Measurements on AuLaSb (P63/mmc) find a volume of 26.13 Å³/atom (295 K, diffraction). We ran DFT-r2SCAN on AuLaSb [P63/mmc] and found that its volume is 27.1 Å³ per atom.

We ran DFT-r2SCAN on MgSi2Sr2 [P4/mbm] and found that its volume is 27.0 Å³ per atom.

We ran DFT-HSE06 on AsB2P [P-4m2] and found that its theoretical band gap is 1.78 eV.

We ran DFT-r2SCAN on a (151)-oriented surface of B4BeW4 [Cmcm] and found that its surface energy is 2.32 J/m².

We ran r2SCAN+rVV10 on RbInO2 [R-3m] and found that its density is 6.30 g/cm³ and its cohesive energy is 4.11 eV/atom.

We ran DFT-r2SCAN on MgO6Ti3 [R3] (non-spin-polarized) and found that its formation energy is -3.17 eV per atom.

When the neutral O vacancy (V_{O}) in As2O7Ti [P21/c] (O-rich chemical potentials) is calculated with DFT-r2SCAN, the formation energy is 1.94 eV.

When a (110)-oriented surface of Ca12IrPb4 [Im-3m] is calculated with DFT-r2SCAN (remark: perhaps lowered by a distortion), the surface energy is 0.59 J/m².